[MACE-MPA-0 (machine-learned potential)] fluorite-type germania: relative energy (rutile phase = 0) = 560.9 meV atom⁻¹
[r²SCAN+rVV10] gray tin (tin), +1.2% biaxial strain in the (111) plane: density of states within about 0.2 eV of the Fermi energy = 0.036 states/eV per atom, strain energy = 2.893 meV atom⁻¹, ⟨σ∥⟩ (tension positive) = 1.064 GPa
[PBEsol] LaAgPb2 (P4/nmm): formation energy = -0.39 eV atom⁻¹
[GW (G0W0@PBE)] lonsdaleite silicon, at 4 GPa: calculated bandgap energy = 0.82 eV; vs experiment: Si (4H, P63/mmc) at ambient pressure: optical gap 1.2 eV (single crystal)
[GLLB-SC] Al4Sb3P (P-43m, cubic): calculated bandgap energy = 1.72 eV
[PBE] ScAu2 (I4/mmm, tetragonal): formation energy = -0.85 eV atom⁻¹; vs experiment: formation enthalpy -250.2 kJ/mol (high-temperature direct synthesis calorimetry)
[r2SCAN] B2 MgAg (Pm-3m), +0.8% biaxial strain in the (110) plane: density of states within about 0.2 eV of the Fermi energy = 0.270 states/eV per atom, ⟨vF⟩ = 13.24 10⁵ m/s, direction-averaged Drude plasma frequency = 8.592 eV, directionally averaged resistivity–mean free path product = 9.306 10⁻¹⁶ Ω m², ⟨σ∥⟩ (tension positive) = 1.085 GPa
[EAM (force field)] FeAg3 (Pm-3m, cubic) (remark: not the ground state): transverse acoustic velocity vT in polycrystalline form = 2.176 km/s, elastic Debye temperature θD = 288.7 K
[PBEsol] KLiTe (P4/nmm), at 1 GPa: average volume per atom = 27.7 Å³ per atom; vs experiment: KLiTe (P4/nmm) at ambient pressure: volume 30.12 Å³/atom (diffraction)
[PBEsol] alpha-LiAlO2 (R-3m), +2.25% shear strain between [0001] and [1-100]: bulk modulus B = 147 GPa
[PET-MAD-S 1.6 (machine-learned potential)] InGaN2 (P-4m2, tetragonal): formation energy = -0.34 eV atom⁻¹
[PBEsol] InAl2N3 (P3m1, trigonal), +3% biaxial strain in the (0001) plane, other dimensions held: calculated Eg (direct) = 1.101 eV
[PET-OMAD-S (machine-learned potential)] MoHfC2 (P-3m1, trigonal): average volume per atom = 11.5 Å³ per atom
[PBEsol] GaBP2 (P3m1, trigonal), +3.6% biaxial strain in the (0001) plane: harmonic mean of the directional hole effective masses = 0.306 m0, strain energy = 30.00 meV atom⁻¹, ⟨σ∥⟩ (tension positive) = 8.076 GPa
[PET-OMAD-S+D3(BJ) (machine-learned potential)] InAl2AsSb2 (I-4m2, tetragonal) (remark: without LO-TO splitting): highest-frequency Γ mode without LO–TO splitting = 341 cm^-1
[PBEsol] α-beryllium sulphate, -1.2% biaxial strain in the (001) plane: electron effective mass m* = 0.61 m0
[PBEsol] AgBiS2 (R-3m): electron effective mass m* = 0.26 m0
[PET-OMAD-S (machine-learned potential)] alpha-tantalum metal: longitudinal sound velocity vl (polycrystalline) = 3.528 km/s, transverse acoustic velocity vT in polycrystalline form = 1.230 km/s, elastic Debye temperature θD = 159.9 K; vs experiment: longitudinal speed of sound 4.16 km/s, transverse speed of sound 2040 m/s (polycrystal), Debye temperature 245 K (bcc, calorimetric, approximate)
[revTPSS] sodium lanthanum sulfide (R-3m, rhombohedral): average volume per atom = 25.5 Å³ per atom
[PBE] TaTiW2 (P4/mmm, tetragonal): density of states within about 0.2 eV of the Fermi energy = 1.247 states/eV per atom, ⟨vF⟩ = 4.711 10⁵ m/s
[MACE-MPA-0 (machine-learned potential)] WNbMo2 (P2/m, monoclinic): average volume per atom = 16.4 Å³ per atom
[r2SCAN] copper (Fm-3m, cubic): density of states within about 0.2 eV of the Fermi energy = 0.286 states/eV per atom, ⟨vF⟩ = 11.39 10⁵ m/s, direction-averaged Drude plasma frequency = 9.249 eV, directionally averaged resistivity–mean free path product = 6.585 10⁻¹⁶ Ω m²; vs experiment: plasma energy 8.9 eV
[PBEsol on HSE06 bands+SOC] rock-salt calcium telluride (Fm-3m, cubic), +2% biaxial strain in the (001) plane: directionally averaged electron mobility at 300 K = 78.45 cm²/Vs, electron mobility at 300 K averaged over directions in the strained plane = 79.62 cm²/Vs, μe at 300 K (⊥ strained plane) = 76.12 cm²/Vs, μp at 300 K (isotropic average) = 63.52 cm²/Vs, average hole drift mobility in the plane of strain at 300 K = 62.80 cm²/Vs, component of the hole mobility tensor normal to the strained plane at 300 K = 64.96 cm²/Vs
[PET-MAD-S 1.6 (machine-learned potential)] w-boron nitride (P63mc, hexagonal), at 3 GPa: Tr(κL)/3 at 300 K = 704.1 W m-1 K-1, lattice thermal conductivity perpendicular to the c axis at 300 K = 713.5 W m-1 K-1, c-axis κ_lat at 300 K = 685.4 W m-1 K-1, κl,avg (300 K, no isotope scattering) = 1250 W m-1 K-1; vs experiment: BN (P63/mmc) at ambient pressure: thermal conductivity 390 W/(m K) (polycrystal, in the basal plane, 295 K, steady state), thermal conductivity 4.8 W/(m K) (along c, 295 K, time-domain thermoreflectance); BN (cubic, F-43m) at ambient pressure: thermal conductivity 6 W/(cm K), or 600 W/(m K) (300 K)
[PET-MAD-S 1.6+D3(BJ) (machine-learned potential)] InAlP2 (P3m1), on the lattice of GaAlP2 (remark: without LO-TO splitting): highest-frequency Γ mode without LO–TO splitting = 494 cm^-1
[PBE0@PBE] tetragonal strontium dicarbide (I4/mmm, tetragonal): calculated Eg (direct) = 4.514 eV
[PBEsol] MoCo2Al (P4/mmm, tetragonal): average volume per atom = 11.9 Å³ per atom
[rSCAN] CoGa3 (P4/mmm, tetragonal): density of states within about 0.2 eV of the Fermi energy = 0.432 states/eV per atom, ⟨vF⟩ = 6.887 10⁵ m/s
[rev-vdW-DF2] TiPtAl2 (P3m1, trigonal): calculated bandgap energy = 0.00 eV
[PBEsol] MAX-phase Ti2CGe, -0.75% uniaxial strain along [0001]: average volume per atom = 13.0 Å³ per atom
[MACE-MPA-0 (machine-learned potential)] Ti2AlB (P63/mmc) (remark: without LO-TO splitting): highest-frequency Γ mode without LO–TO splitting = 470 cm^-1
[revPBE] fcc elemental silver, +1.5% biaxial strain in the (001) plane, other dimensions held (remark: doubtful): density of states within about 0.2 eV of the Fermi energy = 0.279 states/eV per atom